Compound, Space group, Case, Method, Remark, Volume [Å³/atom], measured
GaInCo4Y4, No. 5, ferromagnetic order, DFT-LDA, doubtful, 17.7, -
Al2NP, No. 31, -, WC, -, 14.6, -
Sn3Cu2Ag4Au3, No. 156, -, PET-MAD-S 1.6 (machine-learned potential), -, 18.6, -
L11 CuPt, No. 166, uniaxially strained by -0.5% along [11-20], DFT-LDA, -, 13.1, -
Li2AlGaSSe3, P1, -, r2SCAN meta-GGA, -, 22.3, -
Cs2PoI6, No. 225, -, DFT (PBEsol), -, 44.7, volume 45.52 Å³/atom (diffraction)
OsCdCl6, No. 148, -, r2SCAN meta-GGA, -, 23.2, -
MnSe2, P-3m1, spins parallel, DFT-LDA, -, 18.5, MnSe2 (Pa-3): volume 22.02 Å³/atom (diffraction)
hexagonal Gd2O3, -, -, PET-OMat-S (machine-learned potential), -, 14.5, Gd2O3 (Ia-3): volume 15.70 Å³/atom (diffraction)
Ti3VCrN5, R3m, -, HSE06 hybrid DFT, doubtful, 9.2, -
Mg5Au3, Cmmm, -, optPBE-vdW, -, 18.9, -
Zn5CdSSe5, No. 156, -, CAM-B3LYP, -, 23.5, -
Fe3TiHfSb2, No. 160, -, vdW-DF3-opt2, -, 15.3, -
Zr2RhCu3Al2, P3m1, -, PET-OMat-S (machine-learned potential), -, 15.9, -
HfNbF6, P4/mmm, P4/mmm order with 33% unlike pairs, r2SCAN meta-GGA, -, 17.6, -
MoC, No. 194, -, r2SCAN meta-GGA, -, 10.5, -
TaCsSb2O8, No. 12, -, DFT (PBEsol), -, 19.5, -
Sb2S3, No. 167, -, r2SCAN-L, -, 28.2, Sb2S3 (Pnma): volume 24.16 Å³/atom (diffraction)
ZrSi2, Cmcm, -, PET-MAD-S 1.6 (machine-learned potential), -, 16.7, volume 16.71 Å³/atom (diffraction)
Si2CN4, No. 41, uniaxially strained by +0.5% along [010], DFT (PBEsol), -, 13.4, -
HgBa5, No. 12, -, r2SCAN meta-GGA, -, 55.0, -
VHf3S4Te4, P3m1, -, rVV10, -, 26.2, -
hexagonal VB2, -, "biaxial ε_∥ = -1.6%, (0001) plane", r2SCAN meta-GGA, -, 7.6, unstrained VB2 (P6/mmm): volume 7.82 Å³/atom (diffraction)
ZnPb2MgSe4, No. 82, -, PET-OMat-S (machine-learned potential), -, 32.2, -